First-principles data

hcp elemental lithium (P63/mmc), +3.6% biaxial strain in the (11-20) plane by PBEsol → strain normal to the (11-20) plane -2.439 %
AuAgSn2In2 (P-6m2) by SCAN (remark: doubtful: it includes the strain energy of another functional's geometry) → formation energy 0.10 eV/atom
InScAl2O6 (P21/c) by PBE → lowest optical phonon at the zone centre (negative if imaginary) -79.17 cm⁻¹
WReS3Te (P3m1) by PBE → density of states within about 0.2 eV of the Fermi level 0.346 states/eV per atom
Al3PAsSb (Imm2) by MACE-MPA-0 (machine-learned potential) → lowest optical phonon at the zone centre (negative if imaginary) 79.99 cm⁻¹
MgZnSi2O6 (Cm) by MACE-MPA-0 (machine-learned potential) → formation energy -2.62 eV/atom
Be4I5Br3 (P1), -1.5% biaxial strain in the (001) plane, other dimensions held by LDA → electron effective mass 0.45 m_e
LiLa2RuO6 (P21/c), -1.5% biaxial strain in the (100) plane by PBE (remark: not the ground state) → longest distance from Ru to its first shell of neighbours 1.972 Å, strain normal to the (100) plane 1.101 %
SrPb3 (Pm-3m), +3% biaxial strain in the (111) plane by r2SCAN → density of states within about 0.2 eV of the Fermi level 0.347 states/eV per atom, energy relative to the unstrained cell 12.20 meV/atom, mean in-plane stress, positive in tension 1.905 GPa
trigonal tellurium by revPBE (remark: without LO-TO splitting) → highest zone-center phonon 133 cm-1 [observed: highest zone-centre phonon 142 cm⁻¹ (Raman)]
InGaP2 (P3m1), -1.6% biaxial strain in the (0001) plane by PW91 → computed smallest direct gap 0.489 eV [observed: unstrained InGaP2 (alloy, F-43m): band gap 1.9 eV (295 K)]
TaWSSe3 (P3m1), +1.5% biaxial strain in the (0001) plane by PBE+D3(BJ) → strain normal to the (0001) plane -0.432 %
K6ZnS4 (P63mc) by r²SCAN+D3(BJ) → computed smallest direct gap 2.393 eV
Ba2SrMn6O15 (C2/m) by PBE+U → formation energy -2.18 eV/atom
W3MoSe2Te6 (Pm), +1% biaxial strain in the (001) plane by PBE+D3(BJ) → volume 23.7 Å³/atom
CsK2ScV2O8 (P-3m1) by PET-OMat-S+D3(BJ) (machine-learned potential) → volume 16.3 Å³/atom